Mg2ZnN2 in C2/m
functional: r2SCAN
cell volume per atom: 13.3 Å³/atom

WRuAg2 in Cmcm, no. 63
functional: r2SCAN
cell volume per atom: 15.8 Å³/atom

BaZnPH in P3m1, no. 156
functional: HSE06
CBM effective mass: 0.23 mₑ

SrZnO2 in R-3m, no. 166
functional: HSE06
computed energy gap: 3.80 eV
lab value: SrZnO2 (Pnma): band gap 3.95 eV (nanostructure, optical absorption edge)

ordered Ge0.3Si0.7 in Imm2, no. 44, uniaxial strain ε = +1% along [010]
functional: GFN1-xTB (tight binding)
ΔE vs. the undeformed cell: 0.769 meV per atom
uniaxial stress (+ tensile, − compressive): 1.083 GPa

ZrTiCo2Cu2In2 in P-4m2, +1.6% biaxial strain in the (110) plane, other dimensions held
functional: r2SCAN
density of states within about 0.2 eV of the Fermi energy: 0.898 states/eV per atom
ΔE vs. the undeformed cell: 7.541 meV per atom
mean biaxial stress (tension positive): 4.810 GPa

Y2Hf2RuIr3 in I4mm, no. 107
functional: r2SCAN
E_f: -0.89 eV atom⁻¹

Si3H12GaN in R3m
functional: vdW-DF2
cell volume per atom: 12.9 Å³/atom

ZrTiVSi6 in Cm
functional: PBEsol
cell volume per atom: 14.2 Å³/atom

Cd3Zn2SSe4 in R3m
functional: PBEsol
CBM effective mass: 0.07 mₑ

Zr2MnCo6Sn3 in Immm, no. 71
functional: r2SCAN+rVV10
density of states within about 0.4 eV of the Fermi energy: 0.303 states/eV per atom
spin polarization near the Fermi level: 60.13 %
maximum atom-resolved spin moment: 3.618 μ_B

Cs2LiInF6 in P-3m1, no. 164, shear strain of +2.25% between the [11-20] and [0001] directions
functional: PBEsol
remark: without LO-TO splitting
ω_max(Γ): 504 1/cm

Mo4InB2P in P-6m2, no. 187
functional: MACE-MPA-0 (machine-learned potential)
C44: 84.83 GPa
ν_VRH: 0.278
longitudinal wave velocity of the polycrystalline aggregate: 5.909 km s⁻¹
vt (polycrystal): 3.276 km s⁻¹
Debye temperature from elastic constants: 452.1 K

Sc2PdAu in P4/mmm, no. 123
functional: HSE06
K0: 115 GPa

NiAs-type ScTe, uniaxial strain ε = -1% along [1-100]
functional: v2-sregTM
density of states within about 0.2 eV of the Fermi energy: 0.810 states/eV per atom
mean magnitude of the group velocity on the Fermi surface: 2.972 10⁵ m/s

Sc2Ni2Sn in Immm
functional: PBEsol
density of states within about 0.2 eV of the Fermi energy: 0.663 states/eV per atom
Voigt–Reuss–Hill shear modulus: 33.33 GPa
E_VRH: 91.24 GPa
ν_VRH: 0.369
longitudinal wave velocity of the polycrystalline aggregate: 4.976 km s⁻¹
vt (polycrystal): 2.270 km s⁻¹

Sb3AlNAs3 in Cm, no. 8
functional: LDA
cell volume per atom: 23.7 Å³/atom

GaAl5N4P2 in P3m1, no. 156
functional: PBEsol
Voigt–Reuss–Hill shear modulus: 68.30 GPa
E_VRH: 175.9 GPa
C11: 230.2 GPa
C12: 84.66 GPa
C13: 89.18 GPa
C33: 255.8 GPa

Be2CdZnSe2S2 in C2, no. 5
functional: HSE06
remark: without LO-TO splitting
ω_max(Γ): 535 1/cm

ordered Ba0.5Sr0.5Te in P4/mmm, no. 123, uniaxial strain ε = -1% along [001]
functional: PBEsol on HSE06 bands + spin-orbit coupling
300 K electron mobility averaged over x, y and z: 53.48 cm²/Vs
electron mobility along the stress direction at 300 K: 49.45 cm²/Vs
average electron mobility perpendicular to the stress at 300 K: 55.50 cm²/Vs

ε-Bi2O3 in Pccn
functional: r2SCAN
computed energy gap: 2.70 eV
lab value: Bi2O3 (phase not stated): band gap 2.8 eV (n-type)

CaRu2Sb2 in I4/mmm, on the lattice of LaRu2Sb2
functional: r2SCAN
resistivity ρ at 300 K: 23.5 μΩ-cm

MnFeNi10 in C2/m, no. 12
functional: PBEsol
lowest optical phonon frequency at Γ (imaginary shown as negative): 145.6 1/cm

scheelite-type SrWO4, +1.6% strain along [110], no Poisson relaxation
functional: r2SCAN
average nearest-neighbor distance: 1.919 Å
minimum distance from Sr to its nearest neighbors: 2.580 Å
longest Sr–neighbour distance in the first coordination sphere: 2.668 Å